Calculated properties

Nb₂HfPb₃O₉ in Cmmm, -1.2% isotropic strain within the (001) plane | PBEsol (remark: doubtful) | elastic strain energy: 5.196 meV atom⁻¹
GaScO₃ in Cm, -2.4% isotropic strain within the (010) plane | LDA | calculated minimum direct energy gap: 2.925 eV
Ti₂MgP₂Cl₂ in Cm | PBE | density of states within about 0.2 eV of the Fermi energy: 0.815 states/eV per atom
B1 ZnO, +3% isotropic strain within the (001) plane | LDA | volume: 9.6 Å³ per atom; vs observed: unstrained ZnO (P63mc): volume = 11.90 Å³/atom (293 K, diffraction)
ZrNb₃CN₃ in Pm, +2.4% isotropic strain within the (001) plane | CHGNet 0.3.0 (machine-learned potential) | volume: 11.6 Å³ per atom
ilmenite CdSnO3 in R-3 | PBEsol | heat of formation: -1.52 eV atom⁻¹
Sb₂Se₂Te in R3m | PET-OMat-S (machine-learned potential) (remark: doubtful: it includes the strain energy of another functional's geometry) | heat of formation: -0.21 eV atom⁻¹
SnGeSi₆ in P4̄2m | LDA (remark: without LO-TO splitting) | highest-frequency Γ mode without LO–TO splitting: 469 1/cm